Task: estimate the GGA-PBE result for CaMnO3 (Pm-3m) (at 7.5 GPa).
Answer: magnetic moment 0.0 μB per atom

Task: estimate the r²SCAN result for PbCr3Sn4O12 (Im-3, cubic).
Answer: magnetic moment 0.2 μB per atom

Q: What does PBE+D3(BJ) give for Ag2VF6 (P-3m1, trigonal)?
A: The magnetic moment is 0.1 μB per atom.

Q: What does r²SCAN give for CsK3V2F12 (P-4m2)?
A: The magnetic moment is 0.1 μB per atom.

Q: What does r²SCAN give for Na4CuVO5 (Cmcm, orthorhombic)?
A: The magnetic moment is 0.2 μB per atom.

Q: What does SCAN give for Sr2FeTaO6 (P4/mmm, tetragonal)?
A: The magnetic moment is 0.5 μB per atom.

Task: estimate the GGA-PBEsol result for Mn2FePd9 (P4/mmm).
Answer: magnetic moment 1.1 μB per atom

Experimentally, Fe3O4 (spinel, Fd-3m) at ambient pressure has a saturation moment per atom of 0.607 μB.
Task: estimate the r²SCAN result for magnetite (Fe3O4) (Fd-3m) (at 8 GPa).
Answer: magnetic moment 0.6 μB per atom

Q: What does GGA-PBE give for Hf4CoCu (C2/m, monoclinic) (uniaxial strain ∥ [010]: +1.5%)?
A: The magnetic moment is 0.1 μB per atom.

Task: estimate the optB88-vdW result for Mg2LaNi9 (R-3m, rhombohedral) (remark: doubtful).
Answer: magnetic moment 0.1 μB per atom

Q: What does GGA-PBEsol give for Gd2S2Te (I4/mmm, tetragonal) (at 2 GPa)?
A: The magnetic moment is 2.8 μB per atom.

As measured, MnPdSb (F-43m) has a net moment of 1.32 μB/atom.
Task: estimate the SCAN result for half-Heusler MnPdSb (F-43m) (spins ferromagnetic).
Answer: magnetic moment 1.4 μB per atom